Computed values

Crystal, Space group, Theory, Mean atomic volume [Å³ per atom], measured
HfTiGe2O8, Immm, DFT-PBE, 11, -
orthorhombic indium orthovanadate, -, CHGNet 0.3.0 (machine-learned potential), 14, volume = 13.53 Å³/atom (diffraction)